r²SCAN gives TaFe4As2 (P42/mnm) a magnetic moment of 1.3 μB per atom. a learned potential, on a structure that the potential relaxed and DFT didn't predicts that Li₃Sn (P2/m, no. 10) has a volume by a learned potential, on a structure that it relaxed and DFT didn't of 17.58 Å³ per atom, a formation energy by a learned potential, on a structure that it relaxed and DFT didn't of -0.428 eV per atom and an energy above rivals by a learned potential, on a structure that it relaxed and DFT didn't of 1 meV per atom. r²SCAN+rVV10 gives Cl₃F₂Pa (C2/m, no. 12) a formation energy of -2.9 eV per atom. In experiments on Br5CdCs3 (I4/mcm), the volume is 40.29 Å³/atom (diffraction). r²SCAN predicts that Br₅CdCs₃ (I4/mcm, no. 140) has a volume of 41 Å³ per atom. r²SCAN gives AgCl (R3m, no. 160) a magnetic moment of 0.0 μB per atom. HSE gives MnO₄V (I4₁md, no. 109) a magnetic moment of 0.7 μB per atom. r²SCAN+U predicts that RbFe(SO4)2 (C2/m) has a formation energy of -1.8 eV per atom. r²SCAN+U predicts that Mn₄O₇ (P1̄, no. 2) has a largest atomic moment of 3.27 μB, a magnetisation of 1.48 T and a lead of parallel spins over the best other order of 11.7 meV per magnetic atom. In experiments on Lu2O2S (P-3m1), the optical gap is 4.48 eV (at an unstated temperature, by diffuse reflectance, on a powder). GW (G₀W₀@r²SCAN) gives Lu₂O₂S (P3̄m1, no. 164) a calculated band gap of 4.7 eV. r²SCAN predicts that LuNi₂Si (P6₃/mmc, no. 194) has a shear modulus of 68 GPa and a Young's modulus of 173 GPa. r²SCAN predicts that Al₂BLaRu₂ (P4/mmm, no. 123) has a shear modulus of 98.9 GPa and a Young's modulus of 240 GPa. r²SCAN+rVV10 predicts that O₅TaU (P222₁, no. 17) has a formation energy of -3.3 eV per atom.